{"formula": "hcp Ag", "sg": "P63/mmc", "xc": "PET-OMat-S (machine-learned potential)", "remark": "without LO-TO splitting", "ω_max(Γ) [cm⁻¹]": 158}
{"formula": "Fe2Si3", "sg": "P-4c2, tetragonal", "xc": "PET-OMat-S+D3(BJ) (machine-learned potential)", "remark": "without LO-TO splitting", "ω_max(Γ) [cm⁻¹]": 528}
{"formula": "LiCuPbN2", "sg": "P-4m2", "xc": "DFT (PBE)", "remark": "without LO-TO splitting", "ω_max(Γ) [cm⁻¹]": 455}
{"formula": "ordered W0.5Mo0.5Se2", "sg": "P-6m2, hexagonal", "case": "+2% biaxial (0001) strain at constant perpendicular cell length", "xc": "PBE+D3(BJ)", "remark": "without LO-TO splitting", "ω_max(Γ) [cm⁻¹]": 342}
{"formula": "IrPt3GeSi3", "sg": "Pm, monoclinic", "xc": "SevenNet-0 (machine-learned potential)", "remark": "without LO-TO splitting", "ω_max(Γ) [cm⁻¹]": 331}
{"formula": "AlBi2FeO6", "sg": "R3, rhombohedral", "xc": "PET-OMat-S (machine-learned potential)", "remark": "without LO-TO splitting", "ω_max(Γ) [cm⁻¹]": 665}
{"formula": "BaSnS2", "sg": "P21/c, monoclinic", "case": "uniaxial [010] strain of +2%, laterally clamped", "xc": "r2SCAN meta-GGA", "remark": "without LO-TO splitting", "ω_max(Γ) [cm⁻¹]": 288}
{"formula": "Cd2Hg2ZnTe5", "sg": "Imm2", "xc": "Stillinger-Weber (force field)", "remark": "without LO-TO splitting", "ω_max(Γ) [cm⁻¹]": 256}
{"formula": "BeZnSeTe", "sg": "Pmm2, orthorhombic", "xc": "PBE+D3(BJ)", "remark": "without LO-TO splitting", "ω_max(Γ) [cm⁻¹]": 416}
{"formula": "CoRuGeSi", "sg": "P4mm, tetragonal", "xc": "PET-OMat-S (machine-learned potential)", "remark": "without LO-TO splitting", "ω_max(Γ) [cm⁻¹]": 305}
{"formula": "WMoTe4", "case": "sheet", "xc": "Stillinger-Weber (force field)", "remark": "without LO-TO splitting", "ω_max(Γ) [cm⁻¹]": 315}
{"formula": "LiBi", "sg": "P4/mmm, tetragonal", "xc": "DFT (PBEsol)", "remark": "without LO-TO splitting", "ω_max(Γ) [cm⁻¹]": 270}
{"formula": "cubic Mg2Sn", "xc": "r2SCAN meta-GGA", "remark": "without LO-TO splitting", "ω_max(Γ) [cm⁻¹]": 228, "lab value": "highest zone-centre phonon 221 cm⁻¹ (antifluorite, ceramic, 300 K, Raman spectroscopy)"}
{"formula": "CoPt", "sg": "Pm-3m, cubic", "xc": "DFT (PBEsol)", "remark": "doubtful; without LO-TO splitting", "ω_max(Γ) [cm⁻¹]": 208}
{"formula": "2H-GaSb", "xc": "r2SCAN+D3(BJ)", "remark": "without LO-TO splitting", "ω_max(Γ) [cm⁻¹]": 228, "lab value": "GaSb (F-43m): highest zone-centre phonon 226 cm⁻¹ (by Raman scattering, on a bulk sample)"}
{"formula": "BaTiO3", "sg": "Amm2", "case": "+1.5% biaxial strain in the (010) plane, other dimensions held", "xc": "DFT (PBEsol)", "remark": "without LO-TO splitting", "ω_max(Γ) [cm⁻¹]": 529, "lab value": "unstrained BaTiO3 (Amm2): highest zone-centre phonon 532 cm⁻¹ (Raman scattering)"}
{"formula": "MgZnGe2O6", "sg": "R3", "xc": "rigid-ion Morse (force field)", "remark": "without LO-TO splitting", "ω_max(Γ) [cm⁻¹]": 865}
{"formula": "GaS", "case": "freestanding sheet, ΔL/L0 = +1.6% along the in-plane direction orthogonal to a shortest lattice vector, other dimensions clamped", "xc": "DFT (PBE)", "remark": "without LO-TO splitting", "ω_max(Γ) [cm⁻¹]": 343}
{"formula": "spinel Mg2VO4", "xc": "MACE-MPA-0 (machine-learned potential)", "remark": "without LO-TO splitting", "ω_max(Γ) [cm⁻¹]": 744}
{"formula": "ordered Cs0.5Na0.5PbCl3", "sg": "P4/mmm, tetragonal", "xc": "PET-OMat-S+D3(BJ) (machine-learned potential)", "remark": "without LO-TO splitting", "ω_max(Γ) [cm⁻¹]": 236}
{"formula": "fluorite-type PtSn2", "sg": "Fm-3m", "xc": "DFT (PBE)", "remark": "without LO-TO splitting", "ω_max(Γ) [cm⁻¹]": 135}
{"formula": "ThRh2Si2", "sg": "I4/mmm, tetragonal", "case": "(100) biaxial strain, ε = +2.4%", "xc": "r2SCAN meta-GGA", "remark": "without LO-TO splitting", "ω_max(Γ) [cm⁻¹]": 357}
{"formula": "YAg2", "sg": "P6/mmm, hexagonal", "xc": "DFT (PBEsol)", "remark": "without LO-TO splitting", "ω_max(Γ) [cm⁻¹]": 171}
{"formula": "Sc2AlN3", "sg": "I4/mmm", "case": "+1% uniaxial strain along [110]", "xc": "SevenNet-0+D3(BJ) (machine-learned potential)", "remark": "without LO-TO splitting", "ω_max(Γ) [cm⁻¹]": 721}
{"formula": "ZrS", "sg": "P63/mmc", "xc": "MACE-MPA-0 (machine-learned potential)", "remark": "without LO-TO splitting", "ω_max(Γ) [cm⁻¹]": 332}
{"formula": "ordered W0.5Mo0.5S1.5Se0.5", "sg": "P3m1, trigonal", "case": "(0001) biaxial strain, ε = -3%", "xc": "PBE+D3(BJ)", "remark": "without LO-TO splitting", "ω_max(Γ) [cm⁻¹]": 453}
{"formula": "β′-MgAg", "case": "(111) biaxial strain, ε = -1.5%", "xc": "EAM (force field)", "remark": "without LO-TO splitting", "ω_max(Γ) [cm⁻¹]": 255}
{"formula": "In2GaAs3", "sg": "Imm2, orthorhombic", "case": "strained +2.25% in shear between [001] and [100]", "xc": "DFT (PBE)", "remark": "without LO-TO splitting", "ω_max(Γ) [cm⁻¹]": 235}
{"formula": "MgCdSe2", "sg": "R3m", "xc": "DFT-LDA", "remark": "without LO-TO splitting", "ω_max(Γ) [cm⁻¹]": 296}
{"formula": "wurtzite CdTe", "sg": "P63mc, hexagonal", "xc": "RPBE+D3", "remark": "without LO-TO splitting", "ω_max(Γ) [cm⁻¹]": 137, "lab value": "CdTe (F-43m): highest zone-centre phonon 141 cm⁻¹ (Raman scattering)"}
{"formula": "Cu3SbS4", "sg": "I-43m, cubic", "xc": "MACE-MPA-0 (machine-learned potential)", "remark": "without LO-TO splitting", "ω_max(Γ) [cm⁻¹]": 373, "lab value": "Cu3SbS4 (I-42m): highest zone-centre phonon 344 cm⁻¹ (film, Raman)"}
{"formula": "YNbO4", "sg": "P-4m2, tetragonal", "xc": "DFT (PBEsol)", "remark": "without LO-TO splitting", "ω_max(Γ) [cm⁻¹]": 649, "lab value": "YNbO4 (M fergusonite (monoclinic), C2/c): highest zone-centre phonon 815 cm⁻¹ (powder, Raman-active modes only, Raman spectroscopy)"}